Formula & Space group & System & Method & Theoretical bandgap energy [eV] & experiment \\
\hline
periclase (magnesium monoxide) & - & at 6 GPa & DFT (PBEsol) & 4.98 & MgO (magnesia, Fm-3m) at ambient pressure: band gap 7.8 eV \\
cubic perovskite potassium metatantalate & - & -3.6% biaxial strain in the (001) plane & HSE06@PBE & 3.97 & unstrained KTaO3 (perovskite, Pm-3m): band gap 3.5 eV \\
Nb$_3$Au$_5$ & Im$\bar{3}$m, #229 & - & DFT (PBEsol) & 0.00 & - \\
stishovite (silicon(IV) oxide) & P4$_2$/mnm, #136 & -1% uniaxial strain along [110] & DFT (PBEsol) & 5.46 & unstrained SiO2 (P42/mnm): optical gap 8.75 eV (single crystal, 290 K, optical absorption threshold) \\
zinc-blende boron monophosphide & F$\bar{4}$3m, #216 & -1.2% biaxial strain in the (001) plane & GW (G0W0@PBE) & 1.76 & unstrained BP (zinc blende, F-43m): band gap 2.0 eV \\
wurtzite AlN & P63mc & -0.5% biaxial strain in the (10-10) plane & HSE06+D3(BJ) & 5.58 & unstrained AlN (2H, P63mc): band gap 6.2 eV (300 K) \\
Ta & Im-3m & +1.5% biaxial strain in the (001) plane, other dimensions held & DFT (PBE) & 0.00 & unstrained Ta (Im-3m): band gap 0 eV (a metal, no gap) \\
NbMoCSi & P3m1, #156 & - & r2SCAN meta-GGA & 0.00 & - \\
PtAl$_4$ & I4/mmm, #139 & - & PBE+rVV10L & 0.00 & - \\
zinc-blende indium monophosphide & - & +1% biaxial strain in the (110) plane & PBE0@PBE & 1.82 & unstrained InP (cubic (-43m), F-43m): band gap 1.35 eV \\
chalcopyrite copper indium ditelluride & - & - & PBEsol0 & 1.13 & band gap 0.95 eV (chalcopyrite, 298 K) \\
zinc-blende gallium monophosphide & F$\bar{4}$3m, #216 & - & HSE06 hybrid DFT & 2.25 & band gap 2.24 eV (p-type) \\
wurtzite zinc monosulfide & - & -3% uniaxial strain along [0001] & GW (G0W0@PBE) & 3.53 & unstrained ZnS (2H, P63mc): band gap 3.91 eV (2 K, gap at Gamma) \\
SrBr2 & Fm-3m & on the lattice of SrCl2 & DFT (PBEsol) & 4.03 & - \\
LiBeP & P4/nmm, #129 & - & PBE0@PBE & 2.48 & - \\
MgCdSe$_2$ & R$\bar{3}$m, #166 & - & PBE0@PBE & 2.09 & - \\
CsCl-type YIn & - & - & r²SCAN+rVV10 & 0.00 & - \\
calcite-type cadmium(II) carbonate & - & at 3 GPa & DFT (PBEsol) & 2.92 & - \\
rock-salt burnt lime & Fm$\bar{3}$m, #225 & at 15 GPa & PBE0 & 6.39 & CaO (rocksalt, Fm-3m) at ambient pressure: band gap 6.9 eV \\
zinc-blende SiGe & - & at 0.5 GPa & PBE0 & 1.85 & Si0.5Ge0.5 (alloy, amorphous): optical gap 1.43 eV (film, hydrogenated a-Si,Ge:H, about 50 at.% Ge, magnetron sputtered, Tauc plot) \\
defect chalcopyrite cadmium gallium sulfide & I$\bar{4}$, #82 & - & HSE06@PBE & 3.28 & band gap 3.44 eV \\
B1 lithium chloride & - & - & HSE03 & 7.69 & band gap 9.33 eV \\
Cs2RbCl3 & P-3m1 & - & GW (G0W0@PBE) & 7.66 & - \\
Li3As & P63/mmc & on the lattice of Li3P & HSE06@PBE & 1.02 & - \\